DFT results

In3Ga5P2As6 (R3m), +0.8% biaxial strain in the (0001) plane | GW (G0W0 from r2SCAN) | computed band gap 0.75 eV
La6N4SO (C2/m) | HSE06 hybrid DFT | computed band gap 0.00 eV
Ag2Te3Mo3O16 (C2) | GW (G0W0 from r2SCAN) | computed band gap 3.52 eV; vs expt.: band gap = 2.85 eV
Sc2In3AlN6 (C2/m) | DFT-LDA | computed band gap 1.83 eV
SrGe4Se2S3 (Immm) | HSE06 hybrid DFT | computed band gap 0.97 eV
NaGeO6I (P312), under biaxial strain of -1% in the (0001) plane | HSE06 hybrid DFT | computed band gap 4.92 eV
Al2BP3 (P3m1), at 1.5 GPa | AM05 | computed band gap 0.83 eV
Cd6S3Se2Te (R3m) | AM05 | computed band gap 0.00 eV
CaMgLaAg (P4mm) | HSE06 hybrid DFT | computed band gap 0.00 eV
YInCO (R-3m) | DFT (PBEsol) | computed band gap 0.48 eV
B2 NiAl (Pm-3m), strained +2.25% in shear between [001] and [110] | optB88-vdW | computed band gap 0.00 eV; vs expt.: unstrained NiAl (CsCl structure, Pm-3m): band gap = 0 eV (metallic, no gap)
Ru4CuAl5 (P4/mmm) | HSE06 hybrid DFT | computed band gap 0.00 eV
ordered Mg0.5Hg0.5S0.25Se0.25Te0.5 (Cmm2), constrained to the Cd2Hg2SSeTe2 lattice | sX-LDA | computed band gap 0.80 eV
MgInZr8Cu2 (I4/mmm) | DFT-LDA | computed band gap 0.00 eV
GeSi3 (P-4m2) | WC | computed band gap 0.25 eV
BaSiSe3 (C2/m) | r2SCAN+rVV10 | computed band gap 2.58 eV
ordered Al2As0.5Sb0.5Bi (P2/m), under 1.5 GPa pressure | DFT (PBEsol) | computed band gap 0.00 eV
Zn5Cu4 (I4/mmm), constrained to the Au5Cu4 lattice | HSE06 hybrid DFT (remark: doubtful: it relaxed to a cell whose proportions differ from the given one's by over 8%) | computed band gap 0.00 eV
Ba2LaTaO6 (C2/m), under 10 GPa pressure | HSE06 hybrid DFT | computed band gap 5.21 eV
InAl3N3P (Pm), under biaxial strain of -2.25% in the (001) plane | r2SCANh | computed band gap 0.66 eV
Ag3Cd2BiO6 (C2/m) | DFT-LDA | computed band gap 0.00 eV
MgHg5Se4Te2 (P3m1), biaxially strained by +2% in the (0001) plane, cell otherwise fixed | DFT (PBEsol) | computed band gap 0.00 eV
V2W (I4/mmm) | rMS-RPBEl | computed band gap 0.00 eV
ordered Sc0.5In0.25Al0.25N (Cmmm), under biaxial strain of -2% in the (100) plane | HSE06 hybrid DFT | computed band gap 1.92 eV